Computed values

Within DFT-PBE, ZrTi3O8 [I-42m] is found to have a cell volume per atom of 10.6 Å^3/atom. MoO₈V₂ [P2] was studied in DFT (r2SCAN), where its cell volume per atom equals 13.0 Å^3/atom. When MoO8V2 (Cmm2) is measured, the volume is 13.18 Å³/atom (diffraction). Ge₃Si₂Sn [P3m1] was studied in DFT-PBEsol, where its cell volume per atom equals 23.7 Å^3/atom. Within PET-OMat-S (machine-learned potential), BaTl2 [P63/mmc] is found to have a cell volume per atom of 36.0 Å^3/atom.